compound & space group & system & theory & volume [Å³/atom] & experimental value \\
\hline
NaSb$_{3}$O$_{9}$ & P6/mmm & +2% biaxial strain in the (0001) plane & PET-OMat-S (machine-learned potential) & 15.3 & - \\
zinc-blende cadmium(II) telluride & F$\bar{4}$3m & - & DFT (LDA) & 33.6 & volume = 34.01 Å³/atom (diffraction) \\